SCAN gives a sheet of NiO2 (+3% biaxial strain in its plane) a min. optical phonon freq. at Γ (imag. as negative) of 522.0 cm^-1.

TPSS gives Al2NP in R3m (+2.4% biaxial strain in the (0001) plane, other dimensions held) an E$_{strain}$ of 13.55 meV/atom and a mean in-plane stress σ$_{∥}$ (positive = tensile) of 5.739 GPa.

GGA-PBEsol gives zinc-blende CdS in No. 216 (-1.5% biaxial strain in the (110) plane) (remark: doubtful) an ε(0) of 10. When unstrained CdS (wurtzite, P63mc) is measured, the static permittivity is 8.7 (298 K, clamped).

GGA-PBE predicts that AlIn2Ga3N6 in Cm (+0.5% uniaxial strain along [100]) has a mean atomic volume of 13 Å^3/atom.

GGA-PBEsol gives orthorhombic CoPt$_{2}$Ni in No. 47 (-1.5% biaxial strain in the (100) plane) a unit cell dimension a of 2.697 Å, a lattice parameter b of 3.566 Å, a unit cell dimension c of 5.256 Å, a mass density of 16.68 g/cm3, an average nearest-neighbor distance of 2.593 Å and a shortest bond length from Ni to its first coordination sphere of 2.594 Å.

rVV10 gives tetragonal K$_{2}$ZnF$_{2}$Cl$_{2}$ in No. 139 a computed E$_{g}$ of 3.7 eV.

GGA-PBE predicts that hexagonal GaI$_{3}$O$_{9}$ in No. 173 has a mean atomic volume of 15 Å^3/atom. Measurements on it find a volume of 14.56 Å³/atom (290 K, diffraction).

PBE+D3(BJ) gives Zn2As2O7 in C2/m (-1.2% biaxial strain in the (010) plane) an electron effective mass m* of 0.27 m0.

GGA-PBEsol predicts that B2 CoAl has an electronic density of states near the Fermi level (within about 0.2 eV) of 0.409 states/eV per atom and a Fermi velocity averaged over the Fermi surface of 2.930 10⁵ m/s.

HSE03 predicts that Pb2HfTiO6 in P4mm has a computed E$_{g}$ of 3.3 eV.

GGA-PBEsol gives tetragonal BaPbHf$_{2}$O$_{6}$ in No. 123 a mean atomic volume of 14 Å^3/atom.

MACE-MPA-0 (machine-learned potential) predicts that NaAgSe in P4/nmm (+1.5% biaxial strain in the (001) plane, other dimensions held) has a min. optical phonon freq. at Γ (imag. as negative) of 58.74 cm^-1.

PBE+D3(BJ) gives orthorhombic Ag$_{2}$Bi$_{2}$SO$_{3}$ in No. 44 an electron effective mass m* of 0.30 m0.

LDA gives beta-GaSe in P63/mmc a bulk elastic modulus of 39 GPa. When GaSe (P-6m2) is measured, the bulk modulus is 35.5 GPa (synchrotron X-ray diffraction in a diamond anvil cell).

LDA (VWN) predicts that ScHfCo2 in Fm-3m has an electronic density of states near the Fermi level (within about 0.4 eV) of 0.838 states/eV per atom and a maximum spin magnetic moment on a single atom of 0.000 μB.

MACE-MPA-0 (machine-learned potential) predicts that trigonal CoAuTl$_{3}$ in No. 156 has a Hill-averaged shear modulus G$_{H}$ of 6.57 GPa, a VRH Young's modulus of 18.74 GPa, a C11 of 49.24 GPa, a C12 of 43.73 GPa, a C13 of 33.05 GPa and a C33 of 57.51 GPa.

MACE-MPA-0 (machine-learned potential) gives trigonal YCu$_{2}$GaO$_{4}$ in No. 164 a C44 of 17.74 GPa, a ν$_{H}$ of 0.383, a longitudinal sound velocity v$_{l}$ (polycrystalline) of 5.466 km/s, a transverse wave speed c$_{T}$ in a polycrystalline solid of 2.380 km/s and a Debye temperature from elastic wave velocities of 333.5 K.

WC predicts that tetragonal LaTiO$_{2}$Te in No. 123 has an electronic density of states near the Fermi level (within about 0.2 eV) of 0.437 states/eV per atom.

EAM (force field) predicts that orthorhombic NiCu$_{7}$ in No. 65 has a min. optical phonon freq. at Γ (imag. as negative) of 105.9 cm^-1.

HSE predicts that orthorhombic Sr$_{2}$ZnP$_{2}$ in No. 72 has a computed smallest valence-to-conduction band gap at the same k-point of 1.748 eV.

PET-MAD-S 1.6 (machine-learned potential) gives GaB3P4 in Cm a min. optical phonon freq. at Γ (imag. as negative) of 131.4 cm^-1.

PBE0@PBE gives a two-dimensional structure of Al$_{2}$InGaTeSe$_{3}$ (-1% biaxial strain in its plane) a computed smallest valence-to-conduction band gap at the same k-point of 3.229 eV.

PBE+D3(BJ) predicts that hexagonal InGaSe$_{2}$ in No. 186 has a computed smallest valence-to-conduction band gap at the same k-point of 0.391 eV.

PET-MAD-S 1.6 (machine-learned potential) predicts that 4H-Ge in No. 194 has a Hill-averaged shear modulus G$_{H}$ of 36.21 GPa, a VRH Young's modulus of 90.37 GPa, a ΔE relative to P43212 of -192.1 meV/atom, a ν$_{H}$ of 0.248, a H$_{V}$ (empirical estimate) of 5.467 GPa and a longitudinal sound velocity v$_{l}$ (polycrystalline) of 4.540 km/s. Measurements on Ge (Fd-3m) find a shear modulus of 55.3 GPa, a Young's modulus of 130.3 GPa (298 K, quasi-isotropic), a Poisson's ratio of 0.26 (296 K), a Knoop hardness of 7.65 GPa and a longitudinal speed of sound of 5.5 km/s (single crystal).